DFT results

Compound; Space group; Case; Functional; Remark; Result; expt.
WN; P6_3mc, #186; -; DFT-PBE; -; bulk modulus 301 GPa; WN (P-6m2): bulk modulus 383 GPa
NbW2CN2; P-6m2, #187; -; DFT-PBEsol; -; bulk modulus 387 GPa; -
Li2HfWS6; R3, #146; -; mBJ; -; calculated smallest direct gap 1.098 eV; -
In2Ga2AlN5; C222_1, #20; uniaxial ε_[010] = +1%, ε⊥ = 0; DFT-PBE; -; "hole mass (harmonic mean over directions) 0.252 m_e; energy relative to the unstrained cell 0.799 meV/atom; uniaxial stress, positive in tension 2.152 GPa"; -
MnCoC2O6; R-3; -; r2SCAN+rVV10; -; "hole mass (harmonic mean over directions) 3.601 m_e; largest spin moment on one atom 4.207 μB"; -
MnGaSe2Cl; P2/m, #10; -; DFT (LDA); not the ground state; net moment 0.92 μB per atom; -
ordered GaSe0.75S0.25; -; two-dimensional crystal; HSE06@PBE; doubtful; electron affinity 3.41 eV; -
CoFe; Pm-3m, #221; -; DFT-PBE; -; bulk modulus 192 GPa; bulk modulus 188 GPa (300 K)
rock-salt BaTe; Fm-3m, #225; -; PBEsol0; -; calculated band gap 2.56 eV; -
CdMn3Te4; P-3m1, #164; at a pressure of 1.5 GPa; DFT-PBE; doubtful; "density of states within about 0.2 eV of the Fermi level 0.235 states/eV per atom; spin polarisation near the Fermi level 10.09 %"; -
BiLaO3; Pmm2; -; PBE+D3(BJ); -; "density 7.219 g/cm³; mean distance to the nearest neighbour 2.331 Å; lattice constant a 3.854 Å; lattice constant b 4.031 Å; lattice constant c 5.861 Å; mean distance from the La site to its 6 nearest neighbours 2.416 Å"; -
MgPb5Se3Te3; P3m1; -; DFT-PBEsol; -; energy of formation -0.35 eV per atom; -
Gd2SbO2; I4/mmm; on the lattice of Gd2BiO2; DFT-PBEsol; -; calculated band gap 0.00 eV; -
As; Pm-3m, #221; -; revPBE+SOC; -; "density of states within about 0.2 eV of the Fermi level 0.448 states/eV per atom; mean Fermi velocity 15.69 10⁵ m/s"; -
Ga5P2As3; R3m; -; optB88-vdW; doubtful: it includes the strain energy of another functional's geometry; energy of formation -0.36 eV per atom; -
cinnabar-type HgSe; P3221; -; DFT-r2SCAN; doubtful; calculated band gap 1.26 eV; HgSe (F-43m): band gap 0.0 eV (zero-gap material)